Task: estimate the PBEsol result for ordered Zr0.5Ti0.5O2 [Pc, monoclinic] ((010) in-plane biaxial strain of -3.6%, no out-of-plane cell relaxation).
Answer: average electron effective mass 1.75 m0

Task: estimate the SevenNet-l3i5 (machine-learned potential) result for Zr4NbN5 [R-3m, rhombohedral].
Answer: V/N 12.0 Å³/atom

Task: estimate the r²SCAN+D4 result for rock-salt SiC.
Answer: mean density of states in a window of roughly ±0.2 eV centred on EF 0.090 states/eV per atom and energy relative to the P63mc phase 811.1 meV atom⁻¹

Task: estimate the PBEsol+D3 result for BaZnSe2 [P3m1] (at 1 GPa).
Answer: calculated minimum direct band gap 1.334 eV

Q: What does r²SCAN+rVV10 give for In2Sc4N3Sb3 [P3m1, trigonal]?
A: The density is 5.280 g/cm³, the average nearest-neighbor distance is 2.355 Å, the lattice parameter a is 3.456 Å, the cell length c is 24.84 Å and the average distance from the Sc site to its first coordination shell is 2.726 Å.

Task: estimate the r²SCAN result for LaSb2As3 [P-6m2] (-0.75% biaxial strain in the (10-10) plane).
Answer: V/N 26.3 Å³/atom

Task: estimate the r²SCAN result for TaBSn2 [P3m1, trigonal].
Answer: formation energy 0.50 eV per atom

Q: What does PET-OMat-S+D3(BJ) (machine-learned potential) give for trigonal Te (-4.5% uniaxial deformation along [1-100])?
A: The V/N is 32.5 Å³/atom.
As measured, unstrained Te (P3121) has a volume of 33.94 Å³/atom (diffraction).

Task: estimate the CHGNet 0.3.0+D3(BJ) (machine-learned potential) result for In4Ga4SSe7 [Pm].
Answer: V/N 25.7 Å³/atom

Task: estimate the PBE result for MoRhCo2 [P3m1, trigonal].
Answer: mean density of states in a window of roughly ±0.2 eV centred on EF 1.122 states/eV per atom, mean Fermi velocity ⟨vF⟩ 3.113 10⁵ m/s, spin polarization ratio near the Fermi energy -24.38 % and maximum spin magnetic moment on a single atom 1.819 μB

Q: What does PBE give for ordered Ga0.5In0.5P0.5Sb0.5 [Pmm2, orthorhombic] (+2% biaxial strain parallel to (001)) (remark: without LO-TO splitting)?
A: The highest optical phonon frequency at Γ is 278 cm-1.

Q: What does PBEsol give for NiCuSn2 [P-3m1, trigonal] (constrained to the AuCuSn2 lattice)?
A: The mean density of states in a window of roughly ±0.4 eV centred on EF is 0.507 states/eV per atom.

Q: What does B3LYP give for ordered Sn0.5Ge0.5Te [R-3m, rhombohedral] (under +2.25% shear between [1-100] and [0001])?
A: The calculated minimum direct band gap is 0.815 eV.

Task: estimate the MACE-MPA-0 (machine-learned potential) result for La7Ni3 [P63mc, hexagonal] (+1% biaxial strain parallel to (10-10)).
Answer: V/N 28.9 Å³/atom
Experimentally, unstrained La7Ni3 (P63mc) has a volume of 28.83 Å³/atom (diffraction).

Q: What does optB88-vdW give for ordered In0.5Ga0.25Al0.25N [Pm, monoclinic]?
A: The V/N is 13.6 Å³/atom.

Q: What does LDA give for SnMgO2 [Cm]?
A: The average electron effective mass is 0.46 m0.

Q: What does PBEsol give for Sr3P4 [Fdd2, orthorhombic] (+3% uniaxial deformation along [001])?
A: The longest P–X distance (X = first-shell neighbor) is 2.296 Å and the ⟨ε⊥⟩ is -0.683 %.

Q: What does MACE-MPA-0 (machine-learned potential) give for In3Al3N4As2 [P3m1] (remark: without LO-TO splitting)?
A: The highest optical phonon frequency at Γ is 693 cm-1.

Q: What does LDA give for Mg4Se3S5 [P1]?
A: The average electron effective mass is 0.19 m0.

Task: estimate the vdW-DF-cx result for La2PbHfO6 [R-3, rhombohedral] (under an applied pressure of 2 GPa).
Answer: orientationally averaged effective hole mass (harmonic average) 0.901 m0

Task: estimate the PBE result for MgZn5O6 [P-4m2, tetragonal] (uniaxial ε_[100] = +1.5%, ε⊥ = 0).
Answer: average nearest-neighbor distance 2.007 Å, minimum first-shell distance around Zn 2.010 Å and longest Zn–X distance (X = first-shell neighbor) 2.018 Å

Q: What does r²SCAN give for ordered Cd0.5Zn0.5S0.75Se0.25 [P3m1, trigonal] (+2.4% uniaxial deformation along [1-100])?
A: The calculated bandgap is 1.18 eV.

Q: What does HSE06 give for Ga2AlAs2Sb [I-4m2, tetragonal]?
A: The calculated minimum direct band gap is 0.911 eV.

Task: estimate the PBEsol result for Ti4CrMoN6 [C2/m, monoclinic] (+1.2% uniaxial deformation along [100]).
Answer: mean density of states in a window of roughly ±0.4 eV centred on EF 0.460 states/eV per atom, spin polarization ratio near the Fermi energy 5.37 %, maximum spin magnetic moment on a single atom 1.799 μB, strain energy Es 1.600 meV atom⁻¹ and stress along the uniaxial loading direction (positive for tension) 4.462 GPa